- FeB-type ZrSi: LAK formation energy -0.92 eV per atom; vs lab value: formation enthalpy = -35.3 kcal/mol, or -0.765 eV/atom (B27, 298 K)
- Ti2InC in P63/mmc: r2SCAN0 (remark: the same as without the splitting, since it is a metal in r²SCAN0) highest phonon at Γ with LO-TO splitting 654 cm⁻¹
- sillenite Bi12TiO20: HSE06+D3 calculated band gap 3.48 eV; vs lab value: band gap = 3.1 eV (sillenite, single crystal)
- Rb2In2(Te4O10)(TeO3)2 in P-1, no. 2: B3LYP volume 18.9 Å³ per atom; vs lab value: volume = 17.27 Å³/atom (298 K, diffraction)
- TlInP2Se6 in P-1, no. 2: optB88-vdW lattice constant a 6.548 Å, lattice constant b 7.621 Å, lattice constant c 12.287 Å, cell angle α 100.08 degrees, cell angle β 93.82 degrees, cell angle γ 114.03 degrees
- CsYZnSe3 in Cmcm: HSE06 volume 30.8 Å³ per atom; vs lab value: volume = 29.82 Å³/atom (153 K, diffraction)
- orthorhombic CuGeO3: HSE06 volume 13.2 Å³ per atom; vs lab value: volume = 11.98 Å³/atom (diffraction)
- sanmartinite (ZnWO4): r2SCAN+rVV10 (remark: the highest polar mode's) TO phonon at Γ 864 cm⁻¹
- β-K3AlF6 in I4/m: rev-vdW-DF2 lattice constant a 13.324 Å, lattice constant c 8.610 Å
- TlHgCl3 in Pnma, no. 62, r2SCAN+rVV10 optimized structure: QSGW with the vertex calculated band gap 4.78 eV; vs lab value: band gap = 2.74 eV (single crystal, 292 K, optical absorption edge)
- orthorhombic PrScO3: r2SCAN+rVV10 (remark: 4f levels left out) calculated least direct gap 4.89 eV; vs lab value: band gap = 4.74 eV
- ilmenite-type NaBiO3: r2SCAN lattice constant a 5.586 Å, lattice constant c 15.893 Å; vs lab value: a = 5.567, c = 15.989 Å (diffraction)
- Li2Pd3B in P4332, no. 212: B3LYP lattice constant a 6.863 Å; vs lab value: a = 6.7 Å (polycrystal, electron diffraction)
- bixbyite In2O3 in Ia-3: r2SCAN0 calculated band gap 3.82 eV; vs lab value: band gap = 2.8 eV (cubic)
- hexagonal La2O2S: revPBE calculated least direct gap 3.24 eV
- scheelite-type LiGdF4: B3LYP spin moment of Gd 6.87 μB
- NdAlGe in I41md, no. 109: revTPSS longitudinal speed of sound 5.18 km/s, transverse speed of sound 3.14 km/s, Debye temperature 369 K
- half-Heusler TiCoSb: r2SCAN elastic constant C33 289 GPa, elastic constant C44 75.5 GPa, elastic constant C66 75.5 GPa
- D024 TiPd3 in P63/mmc, no. 194: BLYP lattice constant a 5.645 Å, lattice constant c 9.224 Å; vs lab value: a = 5.48 Å (hexagonal)
- CrP4 in C2/c, no. 15: SCAN lattice constant a 5.195 Å, lattice constant b 10.837 Å, lattice constant c 6.138 Å, cell angle β 112.93 degrees; vs lab value: a = 5.192, b = 10.761, c = 5.77 Å (powder X-ray diffraction, on the paper's own axes)
- GaP: SCAN isotropic shear modulus 55.8 GPa, isotropic Young's modulus 139 GPa, isotropic Poisson's ratio 0.243, elastic constant C11 145 GPa, elastic constant C12 62.4 GPa, elastic constant C13 62.4 GPa; vs lab value: shear modulus = 56.5 GPa, Young's modulus = 142 GPa, Poisson's ratio = 0.31 (single crystal), C11 = 141.2 GPa (single crystal, 300 K), C12 = 62.5 GPa (cubic, single crystal)
- NaCl-type LiH: B3LYP elastic constant C33 75.6 GPa, elastic constant C44 53.0 GPa, elastic constant C66 53.0 GPa; vs lab value: C44 = 45.01 GPa (single crystal, 298 K, natural Li isotopes, adiabatic)
- ordered chalcopyrite ZnSnP2: RPBE (remark: the highest polar mode's) TO phonon at Γ 329 cm⁻¹
- CoP in Pnma: optB86b-vdW formation energy -0.62 eV per atom; vs lab value: formation enthalpy = -146 kJ/mol (298 K)